Calculated properties

DFT-PBEsol run on zinc-blende ZnS (No. 216), biaxial ε∥ = +1.6%, (001) plane (remark: doubtful) finished: mean in-plane stress σ∥ (positive = tensile) = 1.196 GPa
DFT-r2SCAN run on rock-salt CaO (Fm-3m), +3.6% biaxial strain in the (001) plane finished: volume per atom = 14.7 Å³/atom; vs measured: unstrained CaO (Fm-3m): volume 13.92 Å³/atom (300 K, diffraction)
PET-OMAD-S (machine-learned potential) run on CaNi2Si2 (No. 139) (remark: without LO-TO splitting) finished: highest-frequency Γ mode without LO–TO splitting = 357 cm-1
DFT-r2SCAN run on Ta3HfC4 (No. 123) finished: DOS within ~0.2 eV of EF = 0.290 states/eV per atom